With DFT-HSE06, we obtain for orthorhombic Sc4BSe3 (Cmmm) an atomic volume of 19 A^3/atom.

Calculations on monoclinic Ba2Ag2S2Se (C2/m) with N12 (remark: without LO-TO splitting) yield a highest optical phonon frequency at Γ of 237 cm⁻¹.

With MS-B86bl, we obtain for orthorhombic Sc3As2S (Immm) (15 GPa) a DOS near EF (about ±0.2 eV) of 0.246 states/eV per atom.

With DFT-r2SCAN, we obtain for tetragonal AlBP2 (P-4m2) (uniaxially strained by -1.5% along [110], zero transverse strain) an E_strained − E_unstrained of 2.130 meV atom⁻¹ and a σ (uniaxial, tension positive) of -2.784 GPa.

With DFT-PBEsol, we obtain for tetragonal ordered Hf0.5Zr0.5O2 (I4_1/a) a heat of formation of -3.6 eV per atom.

With SOGGA, we obtain for orthorhombic ZnRuGa (Pmmm) a bulk modulus of 142 GPa.

With PBE0, we obtain for cubic Fr2MoCuI6 (Fm-3m) (1 GPa) (remark: not the ground state; without LO-TO splitting) a highest optical phonon frequency at Γ of 179 cm⁻¹.

With optB86b-vdW, we obtain for monoclinic CuInAg (P2_1/m) (at the lattice parameters of CuInSn) a DOS near EF (about ±0.2 eV) of 0.350 states/eV per atom.

With DFT-PBEsol, we obtain for orthorhombic CaZnGa2Al (F222) a calculated bandgap energy of 0.0 eV.

With DFT-r2SCAN, we obtain for tetragonal InBi (P4/nmm) (remark: doubtful: it relaxed to a cell whose proportions differ from the given one's by over 8%) an atomic volume of 32 A^3/atom. As measured, InBi (P4/nmm) has a volume of 29.88 Å³/atom (diffraction).

Calculations on rhombohedral HgHfI6 (R-3) with DFT-PBEsol yield a single-crystal elastic constant C13 of 13.46 GPa, a single-crystal elastic constant C33 of 40.82 GPa, a single-crystal elastic constant C44 of 5.08 GPa, a VRH Poisson's ratio of 0.352, a longitudinal wave velocity of the polycrystalline aggregate of 2.104 km/s and an isotropic aggregate VS of 1.005 km/s.

Calculations on monoclinic CsAsH2 (Cm) with DFT-r2SCAN yield an atomic volume of 25 A^3/atom.

Calculations on CsRbThPbS4 (P2/m) with LDA+SOC yield a calculated lowest direct bandgap of 1.981 eV.

With LDA (VWN), we obtain for KMg4SbBi2 (P4/mmm) (+0.8% uniaxial strain along [001]) a calculated bandgap energy of 0.6 eV.

Calculations on orthorhombic CdZn5O6 (C222) (at the lattice parameters of MgZn5O6) with DFT-r2SCAN yield a calculated bandgap energy of 0.9 eV.

Calculations on double perovskite Sr2AlTaO6 with AM05 yield a calculated bandgap energy of 3.6 eV.

Calculations on monoclinic Ti2Bi5Se12 (C2/m) with DFT-PBEsol yield a Debye temperature from elastic constants of 169.9 K.

With PET-OMAD-S (machine-learned potential), we obtain for cubic ZrIr2In (Fm-3m) a heat of formation of -0.5 eV per atom.

Calculations on tetragonal HfTaZn2 (P4/mmm) with DFT-r2SCAN yield a crystallographic density Dx of 12.22 g/cm3, an average nearest-neighbor distance of 2.841 Å, a cell parameter a of 4.136 Å, a c lattice constant of 3.896 Å and a mean distance d_avg of the 12 nearest atoms from the Zn site of 2.869 Å.

With DFT-r2SCAN, we obtain for rhombohedral ordered Si2.5Ge1.5C (R3m) a frequency of the lowest Γ-point optical mode (negative values denote imaginary frequencies) of 70.36 cm⁻¹.

With DFT-PBEsol, we obtain for MgSnSb2 (I-42d) a heat of formation of -0.1 eV per atom.

With DFT-HSE06, we obtain for cubic ordered Zr0.5Ti0.5W2 (F-43m) (remark: doubtful: it includes the strain energy of another functional's geometry) a heat of formation of 0.0 eV per atom.

Calculations on tetragonal Ti3NbC2N2 (P4mm) (at the lattice parameters of Ti3VC2N2) with DFT-r2SCAN yield a DOS near EF (about ±0.2 eV) of 0.352 states/eV per atom.

With rVV10, we obtain for monoclinic HfTeSe (C2/m) (+0.75% (100) biaxial strain) an atomic volume of 29 A^3/atom.

Calculations on HgSnSe2 (P4/mmm) with DFT-HSE06 yield a Debye temperature from elastic constants of 197.5 K.

With PET-OMat-S (machine-learned potential), we obtain for monoclinic Ca3Mg3Ag2Au4 (Cm) a heat of formation of -0.6 eV per atom.

With DFT-r2SCAN, we obtain for tetragonal TiRh2Ni (P4/mmm) a DOS near EF (about ±0.2 eV) of 0.859 states/eV per atom and an average band velocity magnitude at EF of 3.518 10⁵ m/s.

With DFT-HSE06, we obtain for orthorhombic Bi4O4TeS (Cmmm) a heat of formation of -0.8 eV per atom.

With DFT (LDA), we obtain for Ti2ZnN MAX phase a DOS near EF (about ±0.2 eV) of 0.567 states/eV per atom.

With HISS, we obtain for orthorhombic LaZnAl2Ge (Fmm2) an atomic volume of 20 A^3/atom.

Calculations on triclinic AgAlSnTeS3 (P1) with DFT-r2SCAN yield a hole conductivity effective mass (directional harmonic mean) of 1.117 m₀, a highest Gamma-point phonon wavenumber of the calculated cell of 438.7 cm⁻¹ and an energy of mixing ΔE_mix (reference states: AgAlSnTe4 and AgAlSnS4, both in space group I-4) of 14.05 meV atom⁻¹.

With DFT-r2SCAN, we obtain for Ca2HgO2Cl2 (C2/m) a static relative permittivity of 7.